First-principles data

LiNbO3-type ZnGeO3, +3.6% [1-100]/[11-20] shear strain by HSE12s => theoretical band gap 4.12 eV
Hf1 Li2 P2 [P-3m1] by PBEsol => ΔHf -0.94 eV atom⁻¹
Pb5S4Se [I4/mmm] by r2SCAN => ΔHf -0.68 eV atom⁻¹
In2 Li2 S1 Te3 [C2] by optB88-vdW (remark: doubtful: it includes the strain energy of another functional's geometry) => ΔHf -0.74 eV atom⁻¹
C5 Mo2 W2 Zr1 [P3m1] by PBEsol => electrical resistivity at 300 K 24.6 μΩ-cm
Al1 In4 P4 Sb1 [Imm2] by HSE06 => theoretical band gap 1.00 eV
Ge1 Sr1 [P21/m] by SOGGA => DOS within ~0.4 eV of EF 0.432 states/eV per atom
C2 Mg1 N4 Zn1 [R-3m], superlattice period 1 + 1 by r2SCAN => cell volume per atom 10.7 Å³/atom
NaLuSb2O6 [R3], on the lattice of NaLuBi2O6 by r2SCAN => softest optical mode frequency at q = 0 (negative if unstable) 98.51 cm^-1, average ε∞ 4.468, mean long-wavelength refractive index 2.114, birefringence n∥ − n⊥ relative to the optic axis 0.001
Pb3 Se3 Te1 Zn1 [R3m], keeping the Pb3CdSe3Te lattice by HSE06 => softest optical mode frequency at q = 0 (negative if unstable) -33.00 cm^-1
O3 S1 [P6322] by PBEsol => cell volume per atom 7.5 Å³/atom; vs expt.: O3 S1 (Pna21): volume 14.49 Å³/atom (diffraction)
Pd1 Ru7 [Im-3m] by v2-sregTM => DOS within ~0.2 eV of EF 1.992 states/eV per atom
Mg5 P4 Sr1 [P-3m1] by DD-PBE0 => theoretical smallest valence-to-conduction band gap at the same k-point 2.634 eV
Ca2 P2 Sr1 [P-3m1] by PET-OMAD-S+D3(BJ) (machine-learned potential) => ΔHf -1.19 eV atom⁻¹
Mg1 O6 Zn5 [P-3m1], at p = 3 GPa by r2SCAN => volume strain εV -1.530 %
ordered Sc0.75In0.25N [Pmmm] by SCAN+rVV10 => theoretical smallest valence-to-conduction band gap at the same k-point 1.104 eV
Au1 Ca1 Cs1 Te2 [Cmme] by r2SCAN (remark: without LO-TO splitting) => top zone-centre optical mode 233 cm^-1
Cs2Ga2SeTe3 [C2] by HSE06 => theoretical band gap 2.17 eV
HfSSe [P-3m1] by rVV10 => cell volume per atom 24.2 Å³/atom
Te2SeSO8 [Cm] by r2SCAN (remark: doubtful: two programs disagree under PBEsol) => unit-cell parameter c 4.467 Å
Ge1 Na2 S3 Se1 Zn1 [Cm], keeping the Na2ZnSnSeS3 lattice by B1WC => theoretical smallest valence-to-conduction band gap at the same k-point 2.218 eV
half-Heusler TiPdSn by PBEsol => cell volume per atom 19.2 Å³/atom
Cu1 Ni1 Ru1 Ta1 [Pmmm], keeping the TaRuPtCu lattice by r2SCAN (remark: doubtful) => ⟨vF⟩ 3.417 10⁵ m/s
NaCl-type SrO, +0.8% biaxial strain parallel to (001) by LDA => strain energy per atom 1.295 meV/atom, average in-plane stress (tensile positive) 1.794 GPa
Ag2 As2 Ba1 [P4/mmm] by PBEsol => cell volume per atom 22.7 Å³/atom; vs expt.: Ag2 As2 Ba1 (I4/mmm): volume 23.02 Å³/atom (295 K, diffraction)
O4 Si1 Zn2 [Cmmm] by PBEsol => electron effective mass m* 0.26 mₑ
ordered Hf1.5Ti0.5Pd [P4mm] by HSE12s => cell volume per atom 18.7 Å³/atom
Be4 O7 S1 [F-43m] by B1WC => theoretical band gap 2.38 eV
Al5 C3 N1 [P63mc] by r2SCAN (remark: without LO-TO splitting) => top zone-centre optical mode 894 cm^-1; vs expt.: highest zone-centre phonon 855 cm⁻¹ (powder, Raman backscattering)
Y2SiMoO8 [I-4], -1.2% biaxial strain in the (001) plane by PBEsol (remark: without LO-TO splitting) => top zone-centre optical mode 886 cm^-1
epsilon-InSe [P-6m2], -1.2% biaxial strain parallel to (0001) by HSE06+D3(BJ) => theoretical smallest valence-to-conduction band gap at the same k-point 1.413 eV; vs expt.: unstrained InSe (P-6m2): band gap 1.31 eV (4 K, near-band-edge photoluminescence peak)
Fe1 Pd1 Pt2 [P4/mmm] by EAM (force field) => cell volume per atom 13.9 Å³/atom